Computed values

compound, space group, case, functional, remark, calculated energy band gap [eV], expt.
AuIn2Sn2Sb, R-3m, -, DFT-PBEsol, -, 0.0, -
tetragonal BaGe3Si, "I4mm, no. 107", -, rev-vdW-DF2, -, 0.0, -
tetragonal V3Mo2, "I4/mmm, no. 139", -, DFT-PBEsol, -, 0.0, -
monoclinic Ca3AlGa2Si2NbO14, "C2, no. 5", -0.5% uniaxial strain along [100], sX-LDA, -, 5.2, -
CoPtSe4, P2/m, -1.5% uniaxial strain along [010], DFT-HSE06, -, 0.0, -
tetragonal Ni2AuAg3, "P4/mmm, no. 123", -, DFT-r2SCAN, -, 0.0, -
B1 CdSe, -, -1.2% biaxial strain in the (110) plane, DFT-HSE06, doubtful, 0.5, "unstrained CdSe (phase not stated): band gap 1.74 eV (bulk, direct)"
orthorhombic Mo3W5, "Pmm2, no. 25", -, DFT-HSE06, -, 0.0, -
TiNBr, R-3m, "-3% uniaxial strain along [11-20], other dimensions held", HSE06+D3(BJ), -, 1.3, -
orthorhombic Y2Ru4Ge2AsP, "Amm2, no. 38", -, DFT-HSE06, -, 0.0, -
orthorhombic Rh2CdHg3, "Cmmm, no. 65", -, DFT-HSE06, -, 0.0, -
tetragonal Mg3ZnSe4, "I-42m, no. 121", -, WC, -, 2.1, -
rhombohedral SrI2, "R-3m, no. 166", -, DSH+SOC, -, 5.9, -
monoclinic Ag2HgGeSe3Te, "Cm, no. 8", at 2 GPa, HSE12, -, 0.8, -
hexagonal ZnWN2, "P6_3mc, no. 186", -, r2SCAN+SOC, -, 0.0, -
stannite Cu2CdSiTe4, I-42m, -, DFT-r2SCAN, -, 0.7, -
cubic WRu2Zn, "Fm-3m, no. 225", -, WC, -, 0.0, -
trigonal AgAlSe2, "P3m1, no. 156", -, DFT-HSE06, -, 1.9, AgAlSe2 (I-42d): band gap 2.55 eV
cubic Mg3NSb, "Pm-3m, no. 221", on the lattice of Mg3NBi, DSH, -, 1.2, "Mg3NSb (Pm-3m): smallest direct gap 1.3 eV (film, 295 K, optical absorption onset)"
Rb4Br3I, Cmmm, -, DFT-HSE06, -, 4.9, -
RbScZnCl6, P312, -, DFT-PBEsol, -, 3.7, -
tetragonal Mg3Rh4Al, "P4/mmm, no. 123", -, DFT-HSE06, -, 0.0, -
tetragonal MgAs2, "I4_122, no. 98", -, DFT-r2SCAN, -, 1.2, -
rhombohedral LuZrPSe, "R3m, no. 160", -, HISS, -, 0.0, -